Computed values

* chalcopyrite LiGaTe2: DFT-HSE06 calculated E_g^dir 2.56 eV, calculated E_gap with SO coupling 2.21 eV; vs observed: band gap 2.41 eV, band gap 2.31 eV (chalcopyrite)
* Sr6Al7O16 (strontium aluminum oxide) (#220): DFT-r2SCAN net spin moment 0.0 μB/atom
* InZr6N4 (Cmcm): DFT (LDA) atomic volume 14 Å3/atom
* O6 Sb1 Ta1 Ti1 (#2): r2SCAN+U, for its lowest face surface formation energy per unit area 0.52 J/m2, ionization potential of the surface 6.24 eV
* Ca16BiAl23O52 (calcium bismuth aluminum oxide) (#82): DFT-r2SCAN atomic volume 15 Å3/atom
* intermetallic ZrAu3 (#59): DFT-PBEsol atomic volume 18 Å3/atom
* Rb2Zn3S4 (Ibam): DFT-HSE06 calculated energy band gap 3.7 eV
* AgIn31P32 (silver indium phosphide) (#215): r2SCAN+rVV10 crystal density 4.76 g/cm3, energy relative to the most stable decomposition products 32 meV atom⁻¹, cohesive energy of the solid 3.42 eV/atom, total density of states (TDOS) at E_F 0.25 per eV per atom
* ThOSe (P4/nmm): r2SCAN+D4 formation energy from the elements -3.3 eV/atom
* Ta5Mo4Co (P4/mmm): DFT-r2SCAN atomic volume 16 Å3/atom
* Ga1 O6 Sb3 (#36): DFT-HSE06 calculated energy band gap 4.0 eV
* intermetallic Nb3Mo(111) slab (#223): DFT-r2SCAN WF 3.7 eV
* intermetallic SmNi2Sn2(111) slab (#129), non-spin-polarized: DFT-r2SCAN WF 4.0 eV
* TiS2 (titanium sulfide) (#164): DFT-r2SCAN bulk elastic modulus 31 GPa; vs observed: bulk modulus 45.9 GPa
* intermetallic Zr4AuIn3(110) slab (#123): DFT-r2SCAN surface energy per unit area 1.4 J/m2
* intermetallic Zr5Rh2In4 (#55): DFT-r2SCAN atomic volume 21 Å3/atom; vs observed: volume 20.23 Å³/atom (diffraction)
* CuHg2GaTe4 (copper mercury gallium telluride) (#121): DFT-r2SCAN crystal density 6.96 g/cm3, energy relative to the most stable decomposition products 15 meV atom⁻¹, cohesive energy of the solid 2.35 eV/atom
* Ag3Ge5P6 (I-43m): DFT-r2SCAN crystal density 5.21 g/cm3, energy relative to the most stable decomposition products -13 meV atom⁻¹, cohesive energy of the solid 3.50 eV/atom
* intermetallic Zr7Pd3(001) slab (#123), slab: large: RPBE E_ads of CO (RPBE) -1.672 eV
* ScMoO4 (P-1): an optimally tuned hybrid (PBE-based, with a spin-orbit correction) calculated optimally tuned hybrid-functional separation between the lowest direct gap and the fundamental gap 0.02 eV
* Zr3SnO8 (zirconium tin oxide) (#215): DFT-r2SCAN static dielectric constant 35
* intermetallic ZrPd6Zn (#123): DFT-r2SCAN net spin moment 0.0 μB/atom
* intermetallic Ti8FeRh3 (#123): DFT-r2SCAN shear modulus μ 79 GPa, tensile modulus 200 GPa
* ordered Sn0.75Ge0.25O2 (#71), H interstitial (H(i)): a hydrogen-like model (on r2SCAN's band mass) (remark: a hydrogen-like estimate) E_C − E_D 0.02 eV, depth ΔE of the deepest defect level from the closer of E_c and E_v 0.02 eV